At the LDA level, tetragonal Na$_2$NiH$_4$ (space group I4/mmm, No. 139) shows a heat of formation of -0.35 eV atom⁻¹. At the PBE+U level, orthorhombic CoNi$_2$V$_2$O$_8$ (space group Cmce, No. 64) shows a calculated E$_{CBM}$ − E$_{VBM}$ over the mesh k-points only (may exceed the true E$_g$, taken as 0 if below 0.1 eV) of 2.50 eV. According to r²SCAN+D3(BJ), triclinic C$_{14}$H$_{12}$N$_2$O$_4$ (space group P$\bar{1}$, No. 2) (at p = 6 GPa) (remark: without LO-TO splitting) has an ω$_{max}$(Γ) of 3293 cm-1. According to rev-vdW-DF2, trigonal TiMoS$_2$Te$_2$ (space group P3m1, No. 156) has a density of states N(E) averaged over approximately E$_F$ ± 0.2 eV of 0.423 states/eV per atom. According to vdW-DF-C09, rhombohedral In$_5$GaAlP$_7$ (space group R3m, No. 160) (ε$_{biax}$ = +2.4% in the (0001) plane) has a calculated E$_g$ (direct) of 0.531 eV. At the GGA-PBEsol level, cubic PtNiAl$_2$ (space group Fm$\bar{3}$m, No. 225) shows a density of states N(E) averaged over approximately E$_F$ ± 0.2 eV of 0.386 states/eV per atom, an average v$_F$ of 7.975 10⁵ m/s, a Hill shear modulus of 49.00 GPa, a polycrystalline Young's modulus (Hill) of 135.3 GPa, a second-order elastic constant C$_{11}$ of 208.2 GPa and a second-order elastic constant C$_{12}$ of 178.7 GPa. According to rVV10, RuPtNiAl (space group F-43m) has an average v$_F$ of 1.481 10⁵ m/s. At the HSE level, monoclinic Ca$_2$N$_2$I (space group C2/c, No. 15) shows a calculated energy band gap of 0.00 eV. According to r²SCAN+rVV10, tetragonal FeSi$_5$ (space group I4/mcm, No. 140) (ε$_{biax}$ = -1% in the (001) plane) has a density of states N(E) averaged over approximately E$_F$ ± 0.4 eV of 0.449 states/eV per atom, a total energy per atom referenced to zero strain of 2.675 meV atom⁻¹ and a ⟨σ$_∥$⟩ (tension positive) of -3.466 GPa. According to r²SCAN, tetragonal V$_4$CrMn (space group P4/mmm, No. 123) has a density of states N(E) averaged over approximately E$_F$ ± 0.2 eV of 0.827 states/eV per atom. At the LDA level, monoclinic CaSrO$_4$ (space group C2/m, No. 12) (at p = 12 GPa) shows a harmonic mean of the directional hole effective masses of 1.980 m_0. At the r²SCAN+D3(BJ) level, trigonal Hf$_2$ZrSe$_3$Te$_3$ (space group P3m1, No. 156) (at the lattice parameters of Hf$_2$TiSe$_3$Te$_3$) shows a ⟨d$_{NN}$⟩ of 2.752 angstrom and a mean distance between the zirconium site and the 6 closest atoms of 2.869 angstrom. At the HSE level, β-cristobalite SiO$_2$ (space group I$\bar{4}$2d, No. 122) (ε$_{biax}$ = +1.2% in the (100) plane) shows a mean atomic volume of 15.9 Å³ per atom. In the lab, unstrained SiO2 (P3221) shows a volume of 12.56 Å³/atom (diffraction). According to LDA, orthorhombic Li$_2$AgTaSe$_2$S$_2$ (space group Fmm2, No. 42) (remark: doubtful: it includes the strain energy of another functional's geometry) has a heat of formation of -0.83 eV atom⁻¹. According to HSE, tetragonal V$_3$Pd$_2$Pt (space group P4/mmm, No. 123) (+0.8% uniaxial deformation along [110]) has a calculated energy band gap of 0.00 eV. According to r²SCAN, cubic Cr$_2$P (space group Fm$\bar{3}$m, No. 225) has a density of states N(E) averaged over approximately E$_F$ ± 0.4 eV of 0.680 states/eV per atom, a DOS spin polarization near E$_F$ of -40.55 % and a max. atomic spin moment m$_s$ of 2.930 Bohr magnetons.